Calculated properties

Calculations on Fr1 O2 Sc1 (I-42d) with HSE yield a calculated direct band gap of 4.617 eV, a harmonic average of the effective mass of holes over crystal directions of 1.608 m_0, a polycrystalline shear modulus in the Voigt-Reuss-Hill approximation of 14.60 GPa, a Young's modulus (Voigt–Reuss–Hill average) of 39.82 GPa, an elastic constant C11 of 90.68 GPa and an elastic constant C12 of 22.26 GPa.
With r²SCAN, we obtain for As1 B4 P2 Sb1 (R3m) a ΔHf of -0.1 eV atom⁻¹.
Calculations on TaNO (I41md) (-4.5% biaxial strain in the (001) plane) with LC-ωPBE yield a calculated direct band gap of 8.655 eV, an E(ε) − E(0) of 60.34 meV/atom and an average in-plane normal stress (+ tensile, − compressive) of -15.48 GPa. As measured, unstrained TaNO (C2/m) has a smallest direct gap of 2.59 eV (powder, optical).
With r²SCAN, we obtain for Ag3 Mg2 Sc2 Zn1 (P-4m2) a ΔHf of -0.3 eV atom⁻¹.
With GGA-PBEsol, we obtain for Ni1 Si4 Zr1 (R-3m) a ΔHf of -0.5 eV atom⁻¹.
With GGA-PBEsol, we obtain for B1 Cu2 Ga1 Se4 (I-4) an incompressibility of 84 GPa.
With optB88-vdW, we obtain for RuW2N3 (R32) (remark: doubtful: it includes the strain energy of another functional's geometry) a ΔHf of -0.1 eV atom⁻¹.
With r²SCAN, we obtain for In1 Nb1 O4 (P21/c) a density ρ of 6.101 g/cm3, a mean nearest-neighbour (NN) spacing of 1.995 angstrom, a lattice parameter along the a axis of 5.760 angstrom, a lattice constant b of 4.835 angstrom, a unit-cell parameter c of 5.727 angstrom and an interaxial angle β in the conventional cell of 112.0 deg.
Calculations on Si3 Sn1 (P-6m2) with DFT-LDA yield a volume per atom of 23 A^3/atom.
Calculations on In3Ga2As5 (R3m) with r²SCAN yield a lowest zone-centre optic mode frequency (negative when imaginary) of 34.92 cm^-1.
Calculations on Ga1 In1 N4 Y2 (R3m) (ε_[11-20] = +1.2%, uniaxial) with PET-OMAD-S+D3(BJ) (machine-learned potential) yield a volume per atom of 15 A^3/atom.
With HSE, we obtain for Al3AsSb2 (Pmm2) (on the lattice of Ga3AsSb2) a calculated direct band gap of 1.335 eV.
Calculations on MnFe2Si (Fm-3m) (-0.75% uniaxial strain along [001]) with AM05 yield a mean density of states in a window of roughly ±0.2 eV centred on EF of 0.995 states/eV per atom, an average band velocity magnitude at EF of 1.332 10⁵ m/s, a spin polarization near the Fermi level of 97.44 %, a maximum local spin moment of 2.447 μ_B, an E(ε) − E(0) of 0.121 meV/atom and a uniaxial stress (tension positive) of -0.722 GPa.
With mBJ, we obtain for GaAl3N4 (P3m1) (at 10 GPa) a calculated band gap Eg of 4.7 eV. Measurements on Al0.75Ga0.25N (alloy, wurtzite, P63mc) find a band gap of 5.25 eV (film, 300 K, deep-UV photoluminescence).
With rVV10, we obtain for S4 Sn1 Ti1 (P3m1) (-2% (0001) biaxial strain) a volume per atom of 21 A^3/atom.
Calculations on Pd1 Si1 (Pm-3m) with GGA-PBEsol yield a mean density of states in a window of roughly ±0.2 eV centred on EF of 0.343 states/eV per atom and an average band velocity magnitude at EF of 9.182 10⁵ m/s.